At the r2SCAN meta-GGA level, SrCaPt (P21/c) shows a ΔE_f of -0.73 eV/atom.
At the HSE06 hybrid DFT level, Ca2Zn3SeS4 (I-4m2) shows a total magnetic moment per atom of 0.00 Bohr magnetons per atom.
According to r2SCAN+rVV10, LiBSe2 (I-42d) has an atomic volume of 17.6 Å3/atom.
In experiments on Li2ZnSnSe4 (Pc), the volume is 24.45 Å³/atom (296 K, diffraction). According to r2SCAN+rVV10, Li2ZnSnSe4 (I-42m) has an atomic volume of 24.1 Å3/atom.
At the r2SCAN meta-GGA level, CdAl4As4Se (R3m) shows a r2SCAN high-frequency relative permittivity of 7.93.
At the HSE06+D3 level, Cd2TeS (P3m1) shows a total magnetic moment per atom of 0.00 Bohr magnetons per atom.
According to Boltzmann equation in r2SCAN, GdV2O4 (I41/amd) has a relative coherence contribution to the lattice thermal conductivity at room temperature (BTE, r2SCAN) of 5.36 % and a mean phonon Γ/ω (r2SCAN, 300 K) of 1.4 %.
According to Boltzmann equation in r2SCAN+rVV10, CdBeSe2 (I-42d) (temperature: 300) has an average lattice thermal conductivity at room temperature (r2SCAN+rVV10) of 7.4 W/m-K, a smallest eigenvalue of the κ_L tensor at room temperature (r2SCAN-BTE) of 6.39 W/m-K, a ratio of maximum to minimum directional lattice thermal conductivity at room temperature from the Boltzmann transport equation with the r2SCAN functional of 1.24, a r2SCAN Boltzmann-equation mean phonon linewidth relative to frequency at room temperature of 0.88 % and a relative coherence contribution to the lattice thermal conductivity at room temperature (BTE, r2SCAN) of 1.55 %.
At the r2SCAN meta-GGA level, pyrite-type nickel diphosphide shows a shear modulus of 119 GPa and a Young's modulus (Y) of 285 GPa.
When SbSiTe3 (R-3) is measured, the band gap is 0.6 eV (powder, optical absorption edge). According to QSGW, SbSiTe3 (R-3) has a computed electronic band gap of 0.84 eV.
At the HSE06 hybrid DFT level, VO (vanadium monoxide) (Pmmn) shows a computed electronic band gap of 3.32 eV.
According to r2SCAN+U+rVV10, ScCrCl6 (P-31c) has a compression modulus of 19 GPa.
According to r2SCAN meta-GGA, Pd (Fm-3m) has a ratio of the second-largest to the largest principal plasma energy of 1, a fraction of incident solar radiation absorbed by a flat surface of 24 %, a luminous transmittance in daylight (200 nm film) of 0.00 %, a plasmonic figure of merit −ε′/ε″ at 555 nm of 0.85, an optical reflectivity at a wavelength of 555 nm of 70 % and a reflectance difference between polarizations at 555 nm of 0 points.
At the DFT (PBEsol) level, Zr5In4 (P63/mcm) shows a total magnetic moment per atom of 0.00 Bohr magnetons per atom.
At the r2SCAN+U, harmonic level, FeIrO4 (I41md) shows a lowest optical phonon frequency at Γ from r2SCAN+U (negative if imaginary) of 126 1/cm, a r2SCAN+U maximum zone-center phonon frequency without the nonanalytic correction of 701 1/cm, a minimum phonon frequency over cell-doubling q-points calculated with r2SCAN+U (negative values indicate imaginary modes) of 87 1/cm, a r2SCAN+U most negative phonon frequency (0 if no imaginary modes) of 0 1/cm, a phonon ω_max (r2SCAN+U) of 714 1/cm and a ⟨ω_ph⟩ (r2SCAN+U) of 388 1/cm.
At the r2SCAN meta-GGA level, Ba2LaO3 (Immm) shows an electrical resistivity of a square nanowire 8 nm wide at room temperature (r2SCAN, with any SOC correction) of 51.1 micro-ohm cm, a Drude relaxation time at room temperature (r2SCAN, with any spin-orbit correction) of 9.4 fs, a r2SCAN Ziman electron-phonon resistivity at 77 K, SOC-corrected where applicable of 4.50 micro-ohm cm, a plasma energy ħω_p calculated with r2SCAN, including any SOC shift of 3.90 eV, a phonon-limited temperature coefficient of resistivity α (300 K) of 0.381 % per K and a r2SCAN electrical resistivity anisotropy ratio (max/min, including any SOC correction) of 1.37.